{"formula": "CuInCa₂P₂", "sg": "P-6m2, hexagonal", "xc": "r2SCAN meta-GGA", "ΔE_f [eV/atom]": -0.60}
{"formula": "Ga4PN2Sb", "sg": "Pm", "xc": "vdW-DF3-opt1", "ΔE_f [eV/atom]": -0.18}
{"formula": "AuVTi₂", "sg": "P4₂/mmc, tetragonal", "xc": "OFR2", "ΔE_f [eV/atom]": -0.28}
{"formula": "Zn₂SnRb₂Te₄", "sg": "C2/m, monoclinic", "xc": "r2SCAN meta-GGA", "ΔE_f [eV/atom]": -0.75}
{"formula": "Sn₃RuLa", "sg": "I4mm, tetragonal", "xc": "rMS-RPBEl", "ΔE_f [eV/atom]": -0.54}
{"formula": "GaRhV", "sg": "I4mm, tetragonal", "xc": "MACE-MPA-0 (machine-learned potential)", "ΔE_f [eV/atom]": -0.43}
{"formula": "KNbO3", "sg": "P4mm", "xc": "AM05", "ΔE_f [eV/atom]": -2.49, "lab value": "KNbO3 (orthorhombic perovskite, Amm2): formation enthalpy -1336 kJ/mol, or -2.769 eV/atom (powder, 298 K, oxide melt solution calorimetry with thermochemical cycle)"}
{"formula": "Ir₂ZrCa", "sg": "P4/mmm, tetragonal", "xc": "PET-OMat-S (machine-learned potential)", "ΔE_f [eV/atom]": -0.64}
{"formula": "Al₂Ge", "sg": "P6₃/mmc, hexagonal", "xc": "r2SCAN meta-GGA", "remark": "doubtful: it includes the strain energy of another functional's geometry", "ΔE_f [eV/atom]": 0.19}
{"formula": "ordered CdS₀.₄Se₀.₆", "sg": "R-3m, rhombohedral", "xc": "SevenNet-0 (machine-learned potential)", "ΔE_f [eV/atom]": -0.49}
{"formula": "Sn₂CdI₆", "sg": "C2/m, monoclinic", "xc": "DFT-LDA", "remark": "doubtful: it includes the strain energy of another functional's geometry", "ΔE_f [eV/atom]": -0.82}
{"formula": "InZnNiTi", "sg": "F-43m, cubic", "xc": "SCAN", "remark": "doubtful: it includes the strain energy of another functional's geometry", "ΔE_f [eV/atom]": -0.26}